Formula	Space group	Method	Average volume per atom [Å3/atom]	experiment
V2MoO8	P-1	r2SCAN+rVV10	12.8	V2MoO8 (Cmm2): volume 13.18 Å³/atom (diffraction)
Mg4BAsSe4	Cmc21	r2SCAN+rVV10	19.0	-